crystal & symmetry & method & volume per atom [Å³/atom] & measured \\
\hline
Ga5AlP5As & P1 & r²SCAN & 21 & - \\
AgF$_{2}$Li & I$\bar{4}$2d, #122 & PET-OMat-S (machine-learned potential) & 14 & - \\
SnCd2Se2Te & P3m1 & SevenNet-l3i5 (machine-learned potential) & 27 & - \\
CrGe$_{2}$S$_{3}$ & Immm, #71 & DFT-LDA & 17 & - \\
Bi$_{2}$InTl & Pmma, #51 & SevenNet-0 (machine-learned potential) & 32 & - \\
MgSiO3 & C2/m & PET-OMat-S+D3(BJ) (machine-learned potential) & 9 & MgSiO3 (Pbca): volume = 10.42 Å³/atom (diffraction) \\
LiNaNb$_{2}$O$_{6}$ & R3, #146 & GGA-PBEsol & 11 & - \\
fcc nickel hydride & - & GGA-PBEsol & 6 & - \\